{"compound": "CoNiBe6", "space_group": "#123", "method": "r²SCAN", "heat of formation [eV atom⁻¹]": -0.25}
{"compound": "NiSe (nickel(II) selenide)", "space_group": "#194", "method": "r²SCAN", "maximum magnetic moment on an individual atom [μB]": 1.18, "saturation magnetization [T]": 0.00, "magnitude of the spin polarisation P at the Fermi energy [%]": 0.0}
{"compound": "NaIn2AlF6", "space_group": "#225", "method": "an optimally tuned hybrid with spin-orbit coupling", "theoretical bandgap energy [eV]": 5.79}
{"compound": "Cs2Se3", "space_group": "#36", "method": "PBE", "crystal density [g/cm³]": 4.10, "decomposition energy ΔEd (compound minus competing phases) [meV atom⁻¹]": -28, "E_coh per atom [eV atom⁻¹]": 2.70}
{"compound": "Mn2GeIrO6", "space_group": "R3", "method": "r²SCAN+U", "V/N [Å^3/atom]": 10.8}
{"compound": "SiO2N", "space_group": "#36", "method": "r²SCAN", "crystal density [g/cm³]": 2.41, "decomposition energy ΔEd (compound minus competing phases) [meV atom⁻¹]": 39, "E_coh per atom [eV atom⁻¹]": 6.02}
{"compound": "orthorhombic lanthanum orthoferrite", "space_group": "#62", "measured": "Curie-Weiss temperature -2000 K (very approximate, Curie-Weiss law poorly obeyed)", "method": "r²SCAN+U fit to orders", "magnon band width W_mag (fit to spin configurations) [meV]": 91, "θCW (fit to energies of magnetic configurations) [K]": -1019, "magnon speed from a fit to the energies of magnetic configurations [km s⁻¹]": 31.1, "MFA antiferromagnetic transition temperature T_N by energy-mapping analysis [K]": 887}
{"compound": "TaMn", "space_group": "#166", "method": "r²SCAN", "crystal density [g/cm³]": 12.93, "decomposition energy ΔEd (compound minus competing phases) [meV atom⁻¹]": 63, "E_coh per atom [eV atom⁻¹]": 5.66, "electronic DOS g(EF) [per eV per atom]": 0.83}
{"compound": "Li2CN2", "space_group": "P42/mnm", "method": "HSE06", "theoretical bandgap energy [eV]": 6.27}
{"compound": "Pd3F10", "space_group": "C2/m", "method": "r²SCAN", "crystal density [g/cm³]": 4.61, "decomposition energy ΔEd (compound minus competing phases) [meV atom⁻¹]": 51, "E_coh per atom [eV atom⁻¹]": 3.01, "electronic DOS g(EF) [per eV per atom]": 0.16}
{"compound": "Li3Si", "space_group": "#12", "method": "PBE", "heat of formation [eV atom⁻¹]": -0.17}
{"compound": "Ta3Re2C3", "space_group": "I4/mmm", "method": "r²SCAN", "bulk modulus B [GPa]": 349}
{"compound": "hessite (silver(I) telluride)", "measured": "volume 22.56 Å³/atom (297 K, diffraction)", "method": "r²SCAN", "V/N [Å^3/atom]": 23.1}
{"compound": "U2Si", "space_group": "#12", "system": "NSP calculation", "method": "r²SCAN", "heat of formation [eV atom⁻¹]": -0.19}
{"compound": "HoAgSe2", "space_group": "#113", "method": "HSE06", "remark": "4f levels left out", "theoretical minimum direct band gap [eV]": 1.83}
{"compound": "TlBaLaI6", "space_group": "P312", "method": "HSE06", "theoretical bandgap energy [eV]": 4.05}
{"compound": "YCoGeH2", "space_group": "#194", "method": "r²SCAN+rVV10", "crystal density [g/cm³]": 6.44, "E_coh per atom [eV atom⁻¹]": 4.20, "electronic DOS g(EF) [per eV per atom]": 0.534}
{"compound": "OsTeSe", "space_group": "#29", "method": "r²SCAN", "bulk modulus B [GPa]": 151}
{"compound": "TiMnBe", "space_group": "#63", "method": "PBE", "V/N [Å^3/atom]": 11.8}
{"compound": "MgB12S6", "space_group": "#166", "system": "NSP calculation", "method": "PBE", "bulk modulus B [GPa]": 120}
{"compound": "YZrAsSe", "space_group": "#160", "method": "r²SCAN", "bulk modulus B [GPa]": 92}
{"compound": "PbSnS2", "space_group": "#8", "method": "r²SCAN+rVV10", "V/N [Å^3/atom]": 25.2}
{"compound": "LiLu5Ti2O12", "space_group": "#2", "method": "r²SCANh", "heat of formation [eV atom⁻¹]": -3.60}
{"compound": "Ga2Cr3O8", "space_group": "R-3m", "method": "r²SCAN+U", "net magnetization [μ_B/atom]": 0.62}